{"compound": "AgInTeS", "space_group": "I2_12_12_1", "method": "HSE06", "atomic volume [Å³ per atom]": 29.2}
{"compound": "Re3Fe", "space_group": "P6_3/mmc", "method": "r2SCAN", "atomic volume [Å³ per atom]": 13.8}
{"compound": "Hf2ZrN4", "space_group": "Cmcm", "method": "r2SCAN", "atomic volume [Å³ per atom]": 12.0}
{"compound": "LiNiCu3", "space_group": "Cmcm", "method": "r2SCAN", "atomic volume [Å³ per atom]": 11.2}
{"compound": "Li2SrZn2Si2", "space_group": "R-3m", "method": "PBEsol", "atomic volume [Å³ per atom]": 18.2}
{"compound": "Aurivillius-phase Bi2W2O9", "space_group": "Pbcn", "method": "r2SCAN+rVV10", "atomic volume [Å³ per atom]": 13.3, "expt.": "volume 13.41 Å³/atom (298 K, diffraction)"}
{"compound": "ZnAlON", "space_group": "Pca2_1", "method": "r2SCANh", "atomic volume [Å³ per atom]": 10.9}
{"compound": "cubic BaF2", "space_group": "Fm-3m", "method": "r2SCAN", "atomic volume [Å³ per atom]": 19.8, "expt.": "volume 19.86 Å³/atom (diffraction)"}
{"compound": "Mn7F16", "space_group": "C2/m", "method": "r2SCAN+U", "atomic volume [Å³ per atom]": 13.3}
{"compound": "Mg2CdBi2", "space_group": "P3m1", "method": "r2SCAN+rVV10", "atomic volume [Å³ per atom]": 27.8}
{"compound": "Ba4In6O13", "space_group": "Iba2", "method": "HSEsol", "atomic volume [Å³ per atom]": 15.3, "expt.": "volume 15.51 Å³/atom (diffraction)"}
{"compound": "Sn3Te4", "space_group": "R-3m", "method": "r2SCAN+rVV10", "atomic volume [Å³ per atom]": 31.9}
{"compound": "Ca4GeO6", "space_group": "R-3c", "method": "r2SCAN", "atomic volume [Å³ per atom]": 12.4}
{"compound": "Sc3Zn2Al", "space_group": "Cmmm", "method": "r2SCAN+rVV10", "atomic volume [Å³ per atom]": 18.6}
{"compound": "NaGaSnS4", "space_group": "I-4", "method": "HSE06", "atomic volume [Å³ per atom]": 26.4}
{"compound": "Zr5CoSb3", "space_group": "P6_3/mcm", "method": "r2SCAN", "atomic volume [Å³ per atom]": 20.7}
{"compound": "KInBr4", "space_group": "Pnna", "method": "HSE06", "atomic volume [Å³ per atom]": 38.7, "expt.": "volume 35.49 Å³/atom (diffraction)"}
{"compound": "Y3RuCu2", "space_group": "P-3m1", "method": "r2SCAN", "atomic volume [Å³ per atom]": 20.3}
{"compound": "RhPd2Be3", "space_group": "P4/mmm", "method": "r2SCAN", "atomic volume [Å³ per atom]": 10.9}
{"compound": "Pb3O4", "space_group": "Pbam", "method": "r2SCAN", "atomic volume [Å³ per atom]": 17.0, "expt.": "Pb3O4 (P42/mbc): volume 18.20 Å³/atom (293 K, diffraction)"}
{"compound": "Ti4Ga5", "space_group": "I4/mmm", "method": "r2SCAN", "atomic volume [Å³ per atom]": 15.8}
{"compound": "Nb2Te4O13", "space_group": "Pc", "method": "r2SCAN", "atomic volume [Å³ per atom]": 15.0, "expt.": "Nb2Te4O13 (P-1): volume 14.45 Å³/atom (diffraction)"}
{"compound": "SrNiAl4", "space_group": "Cmcm", "method": "r2SCAN", "atomic volume [Å³ per atom]": 18.6}
{"compound": "Mg6Au", "space_group": "Cmcm", "method": "r2SCAN", "atomic volume [Å³ per atom]": 21.0}
{"compound": "Zr3Cd2O", "space_group": "P4_132", "method": "r2SCAN", "atomic volume [Å³ per atom]": 17.9}
{"compound": "HoFe6Ga6", "space_group": "Immm", "method": "r2SCAN", "atomic volume [Å³ per atom]": 14.1}
{"compound": "Sr2Bi2O2S3", "space_group": "C2/m", "method": "r2SCAN", "atomic volume [Å³ per atom]": 22.9}
{"compound": "TlBaAg2Te4", "space_group": "I4mm", "method": "r2SCAN+rVV10", "atomic volume [Å³ per atom]": 30.4}
{"compound": "CaCd2S3", "space_group": "Imm2", "method": "r2SCAN+rVV10", "atomic volume [Å³ per atom]": 26.8}
{"compound": "KNaNb2O6", "space_group": "Pm", "method": "HSEsol", "atomic volume [Å³ per atom]": 12.3}
{"compound": "Ba2Cd3In", "space_group": "Cm", "method": "r2SCAN+rVV10", "atomic volume [Å³ per atom]": 31.4}
{"compound": "Sc2CoAgSn2", "space_group": "P3m1", "method": "r2SCAN+rVV10", "atomic volume [Å³ per atom]": 19.8}